{"formula": "zinc blende InP", "sg": "F-43m, no. 216", "case": "(001) biaxial strain, ε = +1%", "xc": "PET-OMat-S+D3(BJ) (machine-learned potential)", "remark": "without LO-TO splitting", "maximum zone-center phonon frequency (no LO-TO splitting) [cm^-1]": 294, "measured": "unstrained InP (zinc blende (B3), F-43m): highest zone-centre phonon = 306.9 cm⁻¹ (confocal micro-Raman)"}
{"formula": "Si5C3Ge2", "sg": "R3m, no. 160", "xc": "PET-MAD-S 1.6 (machine-learned potential)", "remark": "without LO-TO splitting", "maximum zone-center phonon frequency (no LO-TO splitting) [cm^-1]": 814}
{"formula": "HfW2N3", "sg": "P2/m", "xc": "PET-OMat-S (machine-learned potential)", "remark": "without LO-TO splitting", "maximum zone-center phonon frequency (no LO-TO splitting) [cm^-1]": 620}
{"formula": "SnSi3", "sg": "R3m", "case": "+3% uniaxial strain along [0001]", "xc": "GFN1-xTB (tight binding)", "remark": "without LO-TO splitting", "maximum zone-center phonon frequency (no LO-TO splitting) [cm^-1]": 431}